First-principles data

Experimentally, unstrained GaN (wurtzite, P63mc) has a = 3.188, c = 5.183 Å and a density of 6.095 g/cm³ (300 K). Calculations on hexagonal gallium(III) nitride ((0001) plane strained biaxially by +3.6%) with GGA-PBE yield a lattice constant a of 3.335 Å, a lattice constant c of 5.163 Å, a density of 5.592 g/cm³, a mean distance to the nearest neighbour of 1.982 Å, a shortest distance from Ga to its first shell of neighbours of 1.982 Å and a longest distance from Ga to its first shell of neighbours of 2.017 Å.

Calculations on Cu2PBr (P-6m2) with rev-vdW-DF2 yield a lattice constant a of 3.950 Å, a lattice constant c of 18.41 Å, a density of 4.766 g/cm³ and a mean distance to the nearest neighbour of 2.313 Å.

As measured, Pt (fcc, Fm-3m) at ambient pressure has a = 3.923 Å (298 K, X-ray diffraction). As measured, Pt (native platinum, Fm-3m) at ambient pressure has a density of 21.45 g/cm³. With r²SCAN, we obtain for face-centered cubic platinum (at a pressure of 4 GPa) a lattice constant a of 3.925 Å, a density of 21.43 g/cm³, a mean distance to the nearest neighbour of 2.776 Å, a shortest distance from Pt to its first shell of neighbours of 2.776 Å, a longest distance from Pt to its first shell of neighbours of 2.776 Å and a change in volume of -1.401 %.

With PBE+D3(BJ), we obtain for Al3B5N8 (Pm) (at a pressure of 1 GPa) a lattice constant a of 4.723 Å, a lattice constant b of 2.665 Å, a lattice constant c of 12.02 Å, a density of 2.712 g/cm³, a mean distance to the nearest neighbour of 1.526 Å and a shortest distance from N to its first shell of neighbours of 1.378 Å.

Calculations on Ta4C5 (I4/m) ((001) plane strained biaxially by -2%) with GGA-PBE yield a lattice constant a of 6.909 Å, a lattice constant c of 4.430 Å, a density of 12.31 g/cm³, a mean distance to the nearest neighbour of 2.132 Å, a shortest distance from C to its first shell of neighbours of 2.128 Å and a longest distance from C to its first shell of neighbours of 2.216 Å.

Calculations on Ag3Cu2NiSn2 (Pmm2) ((001) plane strained biaxially by -2.25%) with r²SCAN yield a lattice constant a of 4.401 Å, a lattice constant b of 5.580 Å, a lattice constant c of 5.244 Å, a density of 9.632 g/cm³, a mean distance to the nearest neighbour of 2.683 Å and a strain normal to the (001) plane of 3.612 %.

Measurements on unstrained SrAg2Si2 (ThCr2Si2 type, I4/mmm) find a density of 5.94 g/cm³ (X-ray density, X-ray diffraction). Measurements on unstrained SrAg2Si2 (I4/mmm) find a = 4.38, c = 10.48 Å (diffraction). Calculations on SrAg2Si2 (I4/mmm) ((001) plane strained biaxially by +1%) with GGA-PBEsol yield a lattice constant a of 4.384 Å, a lattice constant c of 10.28 Å, a density of 6.045 g/cm³, a mean distance to the nearest neighbour of 2.638 Å, a shortest distance from Ag to its first shell of neighbours of 2.601 Å and a longest distance from Ag to its first shell of neighbours of 2.601 Å.

Calculations on Ti3MoN2 (Imm2) with r²SCAN yield a lattice constant a of 4.170 Å, a lattice constant b of 4.175 Å, a lattice constant c of 8.593 Å, a density of 5.940 g/cm³, a mean distance to the nearest neighbour of 2.026 Å and a shortest distance from N to its first shell of neighbours of 1.983 Å.

Experimentally, Sr2Mn2O5 (Pbam) has a = 5.523, b = 10.761, c = 3.811 Å (diffraction, on the paper's own axes). Calculations on Sr2Mn2O5 (Pbam) ((010) plane strained biaxially by -0.75%) with r²SCAN (remark: not the ground state) yield a lattice constant a of 5.487 Å, a lattice constant b of 10.93 Å, a lattice constant c of 3.778 Å, a density of 5.353 g/cm³, a mean distance to the nearest neighbour of 2.060 Å and a shortest distance from O to its first shell of neighbours of 1.889 Å.

In the lab, LiNiO2 (R-3m) shows a = 2.875, c = 14.176 Å (layered H1, rhombohedral, powder, hexagonal setting, synchrotron XRD) and a density of 4.81 g/cm³ (rhombohedral CsCl2I type). With GGA-PBE, we obtain for α-NaFeO2-type lithium nickelate a lattice constant a of 2.895 Å, a lattice constant c of 14.20 Å, a density of 4.721 g/cm³ and a mean distance to the nearest neighbour of 2.012 Å.

Calculations on Ta4Mo2RuCo (R-3m) with GGA-PBEsol yield a lattice constant a of 4.447 Å, a lattice constant c of 21.76 Å, a density of 14.38 g/cm³, a mean distance to the nearest neighbour of 2.696 Å, a shortest distance from Co to its first shell of neighbours of 2.696 Å and a longest distance from Co to its first shell of neighbours of 2.718 Å.

Calculations on In6AlP4As3 (R3m) with GGA-PBEsol yield a lattice constant a of 4.177 Å, a lattice constant c of 71.74 Å, a density of 4.892 g/cm³, a mean distance to the nearest neighbour of 2.530 Å, a shortest distance from Al to its first shell of neighbours of 2.361 Å and a longest distance from Al to its first shell of neighbours of 2.496 Å.

With rev-vdW-DF2, we obtain for WMo3Se8 (Pmm2) a lattice constant a of 3.303 Å, a lattice constant b of 13.04 Å, a lattice constant c of 5.721 Å, a density of 7.439 g/cm³ and a mean distance to the nearest neighbour of 2.540 Å.

With GGA-PBEsol, we obtain for TiVFe2 (P4/mmm) (+1% biaxial strain in the (001) plane) a lattice constant a of 2.893 Å, a lattice constant c of 5.732 Å, a density of 7.284 g/cm³, a mean distance to the nearest neighbour of 2.483 Å, a shortest distance from Fe to its first shell of neighbours of 2.467 Å and a longest distance from Fe to its first shell of neighbours of 2.976 Å.

Calculations on an isolated sheet of GeBi2Te4 with GGA-PBEsol yield a lattice constant a of 4.282 Å, a mean distance to the nearest neighbour of 3.000 Å, a height between the outermost atoms of 10.93 Å, a shortest distance from Te to its first shell of neighbours of 2.965 Å and a longest distance from Te to its first shell of neighbours of 3.234 Å.

With PBE+D3(BJ), we obtain for SnSbF (P-6m2) a lattice constant a of 4.547 Å, a lattice constant c of 3.421 Å, a density of 7.034 g/cm³, a mean distance to the nearest neighbour of 2.795 Å, a shortest distance from F to its first shell of neighbours of 2.625 Å and a longest distance from F to its first shell of neighbours of 2.625 Å.

With GGA-PBE, we obtain for Co2SSb2O (Pm) ((010) plane strained biaxially by +1.5%) a lattice constant a of 4.771 Å, a lattice constant b of 3.522 Å, a lattice constant c of 5.807 Å, a density of 6.969 g/cm³, a mean distance to the nearest neighbour of 2.231 Å and a shortest distance from S to its first shell of neighbours of 2.235 Å.

Calculations on Cu2InGaSe4 (I-4) with GGA-PBE yield a lattice constant a of 5.772 Å, a lattice constant c of 11.56 Å, a density of 5.411 g/cm³ and a mean distance to the nearest neighbour of 2.469 Å.

In the lab, unstrained SiC (15-layer polytype, R3m) shows a = 3.08, c = 37.7 Å. In the lab, unstrained SiC (15R, R3m) shows a density of 3.21 g/cm³. Calculations on 15R-carborundum ((0001) plane strained biaxially by +2.4%) with GGA-PBEsol yield a lattice constant a of 3.154 Å, a lattice constant c of 37.61 Å, a density of 3.082 g/cm³, a mean distance to the nearest neighbour of 1.896 Å, a shortest distance from C to its first shell of neighbours of 1.894 Å and a longest distance from C to its first shell of neighbours of 1.922 Å.

As measured, Ba3N (P63/mcm) has a = 7.642, c = 7.05 Å (293 K). Calculations on Ba3N (P63/mcm) with GGA-PBE yield a lattice constant a of 7.712 Å, a lattice constant c of 7.057 Å, a density of 3.892 g/cm³, a mean distance to the nearest neighbour of 2.736 Å, a shortest distance from Ba to its first shell of neighbours of 2.736 Å and a longest distance from Ba to its first shell of neighbours of 2.736 Å.

Experiment gives unstrained CuAlO2 (delafossite, R-3m) a density of 5.06 g/cm³. With GGA-PBEsol, we obtain for beta-copper(I) aluminate ((010) plane strained biaxially by +1%) a lattice constant a of 5.262 Å, a lattice constant b of 6.260 Å, a lattice constant c of 5.349 Å, a density of 4.619 g/cm³, a mean distance to the nearest neighbour of 1.823 Å and a shortest distance from Al to its first shell of neighbours of 1.774 Å.

Calculations on Na2BaNBr (P4/mmm) ((110) plane strained biaxially by +1%) with GGA-PBEsol yield a lattice constant a of 4.799 Å, a lattice constant c of 5.442 Å, a density of 3.673 g/cm³, a mean distance to the nearest neighbour of 2.658 Å, a shortest distance from Ba to its first shell of neighbours of 2.721 Å and a longest distance from Ba to its first shell of neighbours of 2.721 Å.

When unstrained ZrO2 (baddeleyite, P21/c) is measured, the density is 5.69 g/cm³ (specific gravity of pigment). Calculations on anatase-type zirconium oxide (I41/amd) ((110) plane strained biaxially by -3%) with GGA-PBEsol yield a lattice constant a of 4.020 Å, a lattice constant c of 10.34 Å, a density of 4.909 g/cm³, a mean distance to the nearest neighbour of 2.064 Å, a shortest distance from O to its first shell of neighbours of 2.064 Å and a longest distance from O to its first shell of neighbours of 2.118 Å.

When Al2O3 (C2/m) is measured, a = 11.795, b = 2.91, c = 5.621 Å (powder, diffraction structure refinement, on the paper's own axes). When unstrained Al2O3 (θ, C2/m) is measured, the density is 3600 kg/m³ (approximate value). With GGA-PBE, we obtain for theta-aluminium oxide (ε_[010] = +1%, uniaxial) a lattice constant a of 11.88 Å, a lattice constant b of 2.970 Å, a lattice constant c of 5.674 Å, a density of 3.488 g/cm³, a mean distance to the nearest neighbour of 1.804 Å and a shortest distance from Al to its first shell of neighbours of 1.771 Å.